| formula | space group | system | method | θ_D from the mean sound velocity [K] | experiment |
|---|---|---|---|---|---|
| Nb3AsP2 | Cc | - | PET-OMat-S (machine-learned potential) | 490.5 | - |
| ordered Si0.5Sn0.5 | P6_3mc | - | LDA | 321.0 | - |
| ZrCo2Sn | Fm-3m | constrained to the TiCo2Sn lattice | r²SCAN | 478.7 | - |
| tungsten trioxide | P4/nmm | - | MACE-MPA-0 (machine-learned potential) | 512.8 | WO3 (phase not stated): Debye temperature = 380 K (1 to 55 K, calorimetric, heat capacity) |
| lithium fluoride | - | - | PBE | 711.0 | Debye temperature = 740 K (value at 0 K) |
| Al2O3 | Fdd2 | - | PBE | 871.1 | Al2O3 (phase not stated): Debye temperature = 923 K (approximate) |
| TiAlC2 | P4/mmm | - | r²SCAN | 829.0 | - |
| ordered Sn0.5Ge0.25Si0.25 | Pmm2 | - | PET-OMat-S (machine-learned potential) | 261.0 | - |
| CaNaO2 | P4/mmm | - | PBEsol | 481.1 | - |
| hcp aluminum | P6_3/mmc | - | PBEsol | 380.6 | Al (fcc, Fm-3m): Debye temperature = 394 K (mean value) |
| TlAlSSe | P4/mmm | - | PBE | 187.0 | - |
| ordered Sc0.75Ga0.25N | C2/m | - | PBEsol | 767.5 | - |
| nickel | - | - | PBE | 488.4 | Debye temperature = 477 K (compiled low-temperature limit) |
| Pb3SnTe4 | Cmmm | - | r²SCAN | 192.6 | - |
| AlGaSbAs | Cm | - | PBEsol | 296.7 | - |
| ordered Hf0.5Ti0.5S2 | P2_1/m | - | PBEsol | 345.2 | - |